Calculated properties

When CaSi2 (No. 213) is calculated with r2SCAN meta-GGA, the minimum optical phonon frequency ω_min at the Γ point (imaginary modes negative) is 59.89 cm^-1. We ran r2SCAN meta-GGA on Cd2SSe (No. 24) (-2% biaxial strain parallel to (001)) and found that its average volume per atom is 27 Å^3/atom. We ran AM05 on rutile (TiO2) and found that its computed VBM–CBM gap is 1.9 eV. As measured, it has a band gap of 3.0 eV (rutile, bulk). We ran EAM (force field) on FeCo3 (Cmmm) (+0.75% uniaxial strain along [001]) and found that its average volume per atom is 11 Å^3/atom. We ran DFT (PBEsol) on GaAlNP (No. 156) and found that its average volume per atom is 15 Å^3/atom. We ran CHGNet 0.3.0+D3(BJ) (machine-learned potential) on SnO2 (No. 186) (+3% biaxial strain parallel to (0001)) and found that its average volume per atom is 13 Å^3/atom. Experimentally, unstrained SnO2 (P42/mnm) has a volume of 11.97 Å³/atom (diffraction). We ran RPBE on InGaAlP3 (No. 8) and found that its m_e* is 0.13 mₑ. When an isolated sheet of InGaSe2 is calculated with r2SCAN meta-GGA (remark: doubtful), the E_vac − E_CBM is 4.1 eV. When Sn3SiO8 (No. 3) is calculated with DFT (PBEsol), the enthalpy of formation is -2.0 eV/atom. When Ga2InBN4 (No. 6) is calculated with DFT (PBEsol), the m_e* is 0.19 mₑ. We ran HSE06@PBE on an isolated sheet of AlNbAs2I2 (remark: doubtful) and found that its ionization potential (IP) is 6.0 eV. We ran r2SCAN meta-GGA on HfZrS4 (No. 115) and found that its computed smallest valence-to-conduction band gap at the same k-point is 1.274 eV. We ran AM05 on CrNbS2O10 (No. 75) and found that its enthalpy of formation is -1.7 eV/atom. When ZrNb7N8 (No. 47) is calculated with PET-OMAD-S (machine-learned potential), the minimum optical phonon frequency ω_min at the Γ point (imaginary modes negative) is -265.6 cm^-1. When Cu6SnSb (Pmm2) (+1.5% uniaxial strain along [001]) is calculated with PET-OMAD-S (machine-learned potential), the average volume per atom is 14 Å^3/atom. We ran WC on L12 FeNi3 (No. 221) (ε_[001] = +1%, uniaxial) (remark: doubtful: it includes the strain energy of another functional's geometry) and found that its strain energy per atom is 0.467 meV atom⁻¹.